Calculated properties

DFT (PBEsol) predicts that μ-phase Ta$_{7}$Fe$_{6}$ has a volume of 14 Å³/atom.
DFT (PBE) predicts that MnFeCoPd [Amm2, no. 38] (biaxial ε$_{∥}$ = -1.5%, (001) plane) has a volume of 13 Å³/atom.
DFT (PBEsol) gives Na4BN2Cl [P4/mmm] a volume of 26 Å³/atom.
DFT (PBEsol) gives rock-salt PaC a volume of 16 Å³/atom.
DFT (PBE) gives LaNiO$_{3}$ [Pm-3m, no. 221] (under 3 GPa pressure) a volume of 11 Å³/atom. Experiment gives LaNiO3 (R-3c) at ambient pressure a volume of 11.25 Å³/atom (diffraction).
r2SCAN meta-GGA gives ordered KTa$_{0.5}$Nb$_{0.5}$O$_{3}$ [Pm, no. 6] (biaxial ε$_{∥}$ = -1.5%, (001) plane) a volume of 13 Å³/atom.
DFT (PBEsol) gives Zr2CSe MAX phase [P63/mmc] a volume of 16 Å³/atom.
r2SCAN meta-GGA gives TiRuO$_{3}$ [R3c, no. 161] a volume of 10 Å³/atom.